When MnO7P2 (P63/m, no. 176) (spins alternating (0001) planes) is calculated with LDA, the maximum site-projected spin moment is 2.812 Bohr magnetons.
We ran PBE on Fe4In2LaNi5 (P4/mbm, no. 127) and found that its maximum site-projected spin moment is 2.470 Bohr magnetons.
We ran PBE on B4Mn6Sr (P-3m1, no. 164) and found that its maximum site-projected spin moment is 1.930 Bohr magnetons.
We ran PBE on KMnNaSb (P21/m, no. 11) and found that its maximum site-projected spin moment is 3.660 Bohr magnetons.
We ran PBEsol on InFe3O6 (R3) (+3% biaxial strain in the (0001) plane) and found that its maximum site-projected spin moment is 3.793 Bohr magnetons and its average of the two in-plane principal stresses (tension taken as positive) is 9.530 GPa.
When Mg3MnZn2O6 (P3m1) (P3m1 order with 12% unlike pairs) is calculated with HSE06, the maximum site-projected spin moment is 4.019 Bohr magnetons.
We ran PBEsol on CdMnS2 (Cm, no. 8) (-2.4% uniaxial strain along [010], other dimensions held) and found that its maximum site-projected spin moment is 4.046 Bohr magnetons, its strain energy per atom is 3.614 meV per atom and its stress along the uniaxial loading direction (positive for tension) is -2.056 GPa.
When MnTi2As2O10 (P21/c) is calculated with PBE+U, the maximum site-projected spin moment is 4.610 Bohr magnetons.
We ran r2SCAN on CoF4Ni (I4/mcm, no. 140) and found that its maximum site-projected spin moment is 2.780 Bohr magnetons.
When Fe5Ni (R-3m, no. 166) (+1.6% biaxial strain in the (11-20) plane) is calculated with PBE, the maximum site-projected spin moment is 2.815 Bohr magnetons, the strain energy per atom is 1.633 meV per atom and the average of the two in-plane principal stresses (tension taken as positive) is 1.028 GPa.
We ran PBE on Cl4CoLi2 (Cmmm, no. 65) (+1.5% uniaxial strain along [010]) and found that its maximum site-projected spin moment is 2.447 Bohr magnetons. As measured, unstrained Cl4CoLi2 (low temperature orthorhombic, Cmmm) has an ordered moment of 2.19 μB (for Co, 3.5 K, neutron powder diffraction).
We ran r2SCAN on CaCrF6Na (P-31c, no. 163) and found that its maximum site-projected spin moment is 2.870 Bohr magnetons.
We ran r2SCAN+rVV10 on Cl2I2MnNi (Cm, no. 8) (+2.4% uniaxial strain along [001]) and found that its maximum site-projected spin moment is 4.479 Bohr magnetons.
We ran PBEsol on CoLa2O6Sn (P4/mmm, no. 123) (at 6 GPa) (remark: doubtful) and found that its maximum site-projected spin moment is 0.514 Bohr magnetons.
When LuCrO3 (Pnma) (at 9 GPa) is calculated with PBE+U (remark: not the ground state), the maximum site-projected spin moment is 2.804 Bohr magnetons. In experiments on LuCrO3 (Pnma) at ambient pressure, the ordered moment is 2.51 μB (for Cr, 4.2 K).
We ran RPBE on TiHf2VO8 (P2) (on the lattice of TiHf2NbO8) and found that its maximum site-projected spin moment is 0.981 Bohr magnetons.
When LuMn6O12V (C2/m, no. 12) is calculated with r2SCAN, the maximum site-projected spin moment is 3.890 Bohr magnetons.
When Fe2GaO4 (Imma, no. 74) (-0.5% biaxial strain in the (100) plane) is calculated with WC, the maximum site-projected spin moment is 3.626 Bohr magnetons.
We ran HSE03 on HgMnS2 (P3m1, no. 156) (remark: not the ground state) and found that its maximum site-projected spin moment is 4.505 Bohr magnetons.
When CoCu2S4Sn (C2, no. 5) (on the lattice of Cu2CoSnSe4) is calculated with PBE, the maximum site-projected spin moment is 2.221 Bohr magnetons.
We ran PBE+U on Ag6CoO4 (P63mc) and found that its maximum site-projected spin moment is 2.600 Bohr magnetons.
When Mn4GaAlO7 (P63/mmc) is calculated with PBE+U, the maximum site-projected spin moment is 4.550 Bohr magnetons.
We ran PBE on NbO8Ti2V (Cmm2, no. 35) (+1.2% uniaxial strain along [010]) and found that its maximum site-projected spin moment is 1.253 Bohr magnetons, its strain energy per atom is 1.330 meV per atom and its stress along the uniaxial loading direction (positive for tension) is 3.178 GPa.
When Ag2ZnCrF7 (Imma) is calculated with r2SCAN, the maximum site-projected spin moment is 2.880 Bohr magnetons.